Calculated properties

Ag1 Au1 Ga4 In2 La2 (C2, #5) / GGA-PBEsol / bulk modulus 81 GPa
O1 S8 W3 (Cmmm, #65) / PET-MAD-S 1.6 (machine-learned potential) / bulk modulus 93 GPa
VNiSi (Imma) / SevenNet-l3i5 (machine-learned potential) / bulk modulus 237 GPa
Lu1 Mo5 (P4/mmm, #123) / PET-OMat-S (machine-learned potential) / bulk modulus 174 GPa
Ba1 H2 Pd1 (R-3m, #166) / vdW-DF-cx / bulk modulus 30 GPa
OsSe2 (osmium diselenide) (Pa-3, #205) / PET-OMAD-S (machine-learned potential) / bulk modulus 160 GPa
Al4 B1 In1 P6 (P3m1, #156) / GFN1-xTB (tight binding) / bulk modulus 77 GPa
Zn3CdO4 (Pmmm) / GGA-PBEsol / bulk modulus 173 GPa
Mg2La3Ag (P4/mmm) / PET-OMat-S (machine-learned potential) / bulk modulus 37 GPa
Ag2Si (R-3m) / MACE-MPA-0 (machine-learned potential) / bulk modulus 82 GPa
Mo5 Nb3 (P4/mmm, #123) / GGA-PBEsol / bulk modulus 245 GPa
Ag1 As2 Cu1 Sr2 (P-6m2, #187) / SevenNet-0 (machine-learned potential) / bulk modulus 52 GPa
Hf1 P3 Y2 (P-3m1, #164) / PET-OMAD-S (machine-learned potential) / bulk modulus 104 GPa
As1 Ga1 In5 N1 P4 (R3, #146) / GGA-PBEsol / bulk modulus 74 GPa
B1 Ir1 Mg1 Ni2 (P4/mmm, #123) / HSE / bulk modulus 187 GPa
ordered BaZn0.75Hg0.25As (P1, #1) / GGA-PBEsol / bulk modulus 43 GPa
Br6 F3 La1 Lu1 Y1 (Cm, #8) / HSE06+D3(BJ) / bulk modulus 26 GPa
CaCu2AgZn2 (P-3m1) / HSE / bulk modulus 59 GPa
Y3PbC (Pm-3m) / GGA-PBEsol / bulk modulus 85 GPa
Cr5 N2 Ni1 Pt2 (I4/mmm, #139) / GGA-PBEsol (remark: doubtful) / bulk modulus 241 GPa
Ti2SnN (P63/mmc) / MACE-MPA-0 (machine-learned potential) / bulk modulus 133 GPa
C1 Lu4 S3 (I4/mmm, #139) / PET-OMAD-S (machine-learned potential) / bulk modulus 100 GPa
Tl3BiSe4 (I4/mmm) / HSEsol / bulk modulus 50 GPa
Mg2 S3 Sr1 (P-3m1, #164) / LDA / bulk modulus 73 GPa
Co2 Ge2 Hf1 Zn1 (P-3m1, #164) / MACE-MPA-0 (machine-learned potential) / bulk modulus 140 GPa
Na3ClF2 (P-3m1) / GGA-PBEsol / bulk modulus 38 GPa
C1 Sc1 Se1 Y1 (P-6m2, #187) / HISS / bulk modulus 118 GPa
Cr1 Ni9 W2 (P-3m1, #164) / GGA-PBEsol / bulk modulus 244 GPa
ordered Sr2Mg0.5Zn0.5AlIn2 (P1, #1) / GGA-PBEsol / bulk modulus 41 GPa
Ag1 Sc1 Zr2 (Pmm2, #25) / SevenNet-l3i5 (machine-learned potential) / bulk modulus 73 GPa
Cl3 Hg1 I1 Pb2 (Cm, #8) / GGA-PBEsol / bulk modulus 10 GPa
ZnP2 (Pna21) / GGA-PBEsol / bulk modulus 78 GPa [experiment: ZnP2 (P41212): bulk modulus 63.6 GPa (single crystal, ultrasonic velocities)]